{"formula": "InBiS", "case": "I on the S site (I_S) in a sheet, 1 of 12 replaced", "xc": "mBEEF", "remark": "doubtful: a missing or small moment may come from starting with too little spin, or none", "vacuum work function [eV]": 3.77}
{"formula": "AgCoF4", "sg": "P2/m", "case": "Ni substituting for Co, 1 in 4", "xc": "DFT-PBEsol", "ΔE_sub [eV]": 0.42}
{"formula": "monoclinic Cu2InSe2S(010) slab", "sg": "Cc", "case": "5.9 Å thin film", "xc": "DFT-PBEsol", "density of states within about 0.2 eV of the Fermi energy [states/eV per atom]": 0.825}
{"formula": "tetragonal NiAlNO", "sg": "P4/nmm", "xc": "hybrid DFT (HSE06)", "density of states within about 0.2 eV of the Fermi energy [states/eV per atom]": 0.096}
{"formula": "cubic PtZn3", "sg": "Pm-3m", "xc": "hybrid DFT (HSE06)", "density of states within about 0.4 eV of the Fermi energy [states/eV per atom]": 0.234}
{"formula": "monoclinic cesium tin chloride(001) slab", "case": "15.3 Å thin film", "xc": "DFT (r2SCAN)", "calculated energy gap [eV]": 3.09, "experiment": "CsSnCl3 (P21/c): optical gap = 3.33 eV (at room temperature, by UV-visible absorption spectroscopy, on a powder)"}
{"formula": "HfNi8", "sg": "I4/mmm", "xc": "MS1", "density of states within about 0.2 eV of the Fermi energy [states/eV per atom]": 0.827, "near-E_F spin polarization [%]": -65.09, "largest local spin magnetic moment μ_spin [μB]": 0.531}
{"formula": "orthorhombic BaCu2Se2(001) slab", "sg": "Pnma", "case": "5.3 Å thin film", "xc": "hybrid DFT (HSE06)", "ionization potential (IP) [eV]": 3.94}
{"formula": "trigonal WCuAl(0001) slab", "sg": "P3_112", "case": "4.2 Å thin film", "xc": "DFT (r2SCAN)", "density of states within about 0.2 eV of the Fermi energy [states/eV per atom]": 0.947}
{"formula": "monoclinic Hf2Ti4In3", "sg": "C2/m", "case": "neutral Hf antisite on the In site (Hf_In) (next to 4 Hf, 2 In and 6 Ti), relative to the pure elements, supercell of 27 atoms", "xc": "DFT (LDA)", "remark": "doubtful: it includes the strain energy of another functional's geometry", "formation enthalpy [eV]": 0.77}
{"formula": "monoclinic Ga5Al3As6Sb2", "sg": "Pm", "case": "Sn on the Sb site (Sn_Sb) (next to 1 Al and 3 Ga), 1 of 4 replaced", "xc": "r2SCAN+D3(BJ)-ATM", "remark": "doubtful", "ΔE_sub [eV]": 0.94}
{"formula": "FrVN2", "sg": "Fd-3m", "case": "Ta substituting for V, 1 in 8", "xc": "hybrid DFT (HSE06)", "cell parameter a [Å]": 8.392, "avg. dopant–NN distance (4 neighbors) [Å]": 1.925, "change in average atomic volume [%]": 2.531}
{"formula": "LaGaSe2", "sg": "Pmc21", "case": "(110) surface, 10.2 Å film", "xc": "DFT-PBEsol", "ionization potential (IP) [eV]": 4.36}
{"formula": "orthorhombic V3GaC(110) slab", "sg": "Cmcm", "case": "5.7 Å thin film", "xc": "DFT-PBEsol", "calculated energy gap [eV]": 0.00}
{"formula": "trigonal CoNi3Cu2", "sg": "P3m1", "xc": "DFT-PBEsol", "min. optical phonon freq. at Γ (imag. as negative) [cm^-1]": 71.55}
{"formula": "ScCo2NiC", "sg": "P4/mmm", "case": "neutral Co-on-Ni antisite, 30-atom cell, from the pure elements", "xc": "hybrid DFT (HSE06)", "remark": "doubtful: it includes the strain energy of another functional's geometry", "formation enthalpy [eV]": 0.76}